Formula & Space group & Case & Functional & Remark & Result & expt. \\
\hline
trigonal MgRh2Ge2(11-20) slab & P-3m1, trigonal & - & r2SCAN & on (11−20), next to Mg and Rh & r2SCAN dissociative adsorption energy of H2 (adjacent fragments) -0.63 eV & - \\
rhombohedral MgS & R3m, rhombohedral & - & HSE06+D3 & - & volume per atom 21.8 Å³/atom & MgS (Fm-3m): volume = 17.61 Å³/atom (diffraction) \\
monoclinic Na2ZnCoO4 & P2/c, monoclinic & - & r2SCAN & - & magnetic moment 0.00 Bohr magnetons per atom & - \\
Mg5PdCd4Si10P20 & I-4 & - & r2SCAN & - & formation energy -0.39 eV atom⁻¹ & - \\
orthorhombic SrLaN3 & Cmcm, orthorhombic & - & r2SCAN & - & density ρ 5.17 g/cm3; decomposition energy ΔE_d (compound minus competing phases) 108 meV per atom; cohesion energy 4.92 eV atom⁻¹ & - \\
monoclinic RhTa7Nb7ReO40(001) slab & Cm, monoclinic & - & r2SCAN & may be polar & specific surface energy 0.94 J m⁻² & - \\
orthorhombic Ni5Ga2P & Cmmm, orthorhombic & - & r2SCAN & - & density ρ 8.12 g/cm3; decomposition energy ΔE_d (compound minus competing phases) 150 meV per atom; cohesion energy 4.34 eV atom⁻¹; DOS at the Fermi level 0.58 per eV per atom & - \\
triclinic Ra2Hf6N9 & P-1, triclinic & - & r2SCAN & - & shear elastic modulus 61 GPa; E-modulus 158 GPa & - \\
tetragonal NbTc4Ge2 & P42/mnm, tetragonal & - & r2SCAN & - & density ρ 9.71 g/cm3; cohesion energy 5.73 eV atom⁻¹; DOS at the Fermi level 0.60 per eV per atom & - \\
Rb(HNO3)3(NO3) & R3 & - & r2SCAN+rVV10 & - & self-trapping energy of the hole polaron 1.76 eV; single-particle level of the hole polaron measured from the VBM 3.31 eV & - \\
Mg2Zr3N5 & P63/mmc & - & r2SCAN & - & shear elastic modulus 141 GPa; E-modulus 343 GPa & - \\
orthorhombic RuOsSi4 & Cmce, orthorhombic & - & r2SCAN & - & formation energy -0.52 eV atom⁻¹ & - \\
Zn4Ga3Al5O16 & R32 & interstitial Au & a hydrogen-like model (on r2SCAN's band mass) & a hydrogen-like estimate & donor transition level below the conduction band minimum 0.05 eV & - \\
CaFe2O4-type BaLa2O4 & - & - & r2SCAN & - & Raman scattering efficiency of the strongest peak above 50 cm⁻¹ 60.9 10⁻⁹ per cm and steradian; total Raman efficiency S_tot for shifts above 50 cm⁻¹ without LO lines 537.6 10⁻⁹ per cm and steradian; area fraction of the strongest peak in the Raman spectrum 11 %; highest zone-centre vibrational wavenumber excluding the longitudinal-optical (LO) shift 538 cm^-1 & - \\
monoclinic Cd2TiSn2O8 & C2/m, monoclinic & - & r2SCAN & - & density ρ 6.23 g/cm3; decomposition energy ΔE_d (compound minus competing phases) 78 meV per atom; cohesion energy 4.74 eV atom⁻¹ & - \\
triclinic Ti4N5 & P-1, triclinic & - & r2SCAN & - & formation energy -1.73 eV atom⁻¹ & - \\
tetragonal La2TaN2S2 & I4/mmm, tetragonal & - & r2SCAN & - & density ρ 7.22 g/cm3; decomposition energy ΔE_d (compound minus competing phases) 38 meV per atom; cohesion energy 6.48 eV atom⁻¹; DOS at the Fermi level 0.39 per eV per atom & - \\
Ca2HfTiO6 & R3 & neutral O vacancy, O-rich & r2SCAN & - & formation energy E_f 6.58 eV & - \\
PbTi2O6 & C2/m & - & r2SCAN & - & density ρ 6.10 g/cm3; decomposition energy ΔE_d (compound minus competing phases) 17 meV per atom; cohesion energy 5.77 eV atom⁻¹ & - \\
La4Y26HgN30 & I4/mmm & - & r2SCAN & - & magnetic moment 0.00 Bohr magnetons per atom & - \\
Ca7GeTe8F48 & R3m & - & r2SCAN0 & - & magnetic moment 0.00 Bohr magnetons per atom & - \\
chalcopyrite-type CuPN2 & - & - & DD-r2SCANH with spin-orbit coupling & - & theoretical bandgap 3.60 eV & - \\
rhombohedral KZr8N4Te8 & R-3m, rhombohedral & - & r2SCAN & - & formation energy -1.25 eV atom⁻¹ & - \\
WRe5Ga6Si6 & Cmm2 & - & r2SCAN & - & formation energy -0.28 eV atom⁻¹ & - \\
orthorhombic CuInHfS3 & Cmcm, orthorhombic & - & r2SCAN & - & shear elastic modulus 25 GPa; E-modulus 64 GPa & - \\
wurtz-kesterite Cu2ZnGeO4 & - & - & HSE06 & - & magnetic moment 0.00 Bohr magnetons per atom & - \\
rhombohedral Y2MgNiO6 & R-3, rhombohedral & - & r2SCAN+U & - & density ρ 5.60 g/cm3; decomposition energy ΔE_d (compound minus competing phases) 53 meV per atom & - \\
rhombohedral NiNb3F18(0001) slab & R-3, rhombohedral & - & r2SCAN+rVV10 & - & ionization potential (semilocal DFT) 10.27 eV; EA (semi-local DFT) 9.30 eV & - \\
Nb2IrAl3 & P63/mmc & - & r2SCAN & - & magnetic moment 0.00 Bohr magnetons per atom & - \\
TiSi2N4 & P-3m1 & - & r2SCAN & - & volume per atom 10.4 Å³/atom & - \\
tetragonal CuRhVO6 & P-421m, tetragonal & point defect Va_O[0], O-rich & r2SCAN & - & formation energy E_f 0.56 eV & - \\
orthorhombic RbMnZnAs2 & Cccm, orthorhombic & - & r2SCAN & - & shear elastic modulus 19 GPa; E-modulus 47 GPa & - \\